Within PET-MAD-S 1.6 (machine-learned potential), TaWCN in Pmn2₁ is found to have a lowest optical phonon at the zone centre (negative if imaginary) of 140.0 cm⁻¹. RbLiTa2O6 in Pmm2 (+1% uniaxial strain along [100]) was studied in DFT-PBEsol, where its mean electron mass equals 0.47 electron masses. Within DFT-r2SCAN, thallium hexafluoroarsenate in R3̄ is found to have a density of 5.386 g/cm³, a mean distance to the nearest neighbour of 1.896 Å, a lattice constant a of 7.471 Å, a lattice constant c of 7.526 Å and a mean distance from the Tl site to its 12 nearest neighbours of 3.032 Å. Experiment gives it a = 7.55 Å (powder XRD). Within DFT-PBEsol, Co3NiTi2 in Amm2 is found to have an energy of formation of -0.31 eV per atom.